Volume, by material and method

### paraelectric Sn2P2S6
| source | value | notes |
|---|---|---|
| experiment | 22.66 Å³/atom | diffraction |
| MACE-MPA-0 (machine-learned potential) | 24.68 Å³/atom | calculated |
| r2SCAN | 23.97 Å³/atom | calculated |
| r2SCAN+rVV10 | 22.98 Å³/atom | calculated |
| PET-OMat-S (machine-learned potential) | 24.22 Å³/atom | calculated |
| PBE | 24.27 Å³/atom | calculated |

### TlFeO3 (Pnma)
| source | value | notes |
|---|---|---|
| experiment | 11.28 Å³/atom | diffraction |
| r2SCAN | 11.38 Å³/atom | calculated |
| r2SCAN+U | 11.44 Å³/atom | calculated |
| HSE06 | 11.3 Å³/atom | calculated |

### (O2)Sb(Cl2)F6 (P-1)
| source | value | notes |
|---|---|---|
| experiment | 17.05 Å³/atom | 120 K, diffraction |
| r2SCAN+rVV10 | 16.12 Å³/atom | calculated |

### C6H7NBrCl (Pca21)
| source | value | notes |
|---|---|---|
| experiment | 11.58 Å³/atom | 200 K, diffraction |
| experiment | 11.94 Å³/atom | 200 K, diffraction |
| r2SCAN+rVV10 | 11.15 Å³/atom | calculated |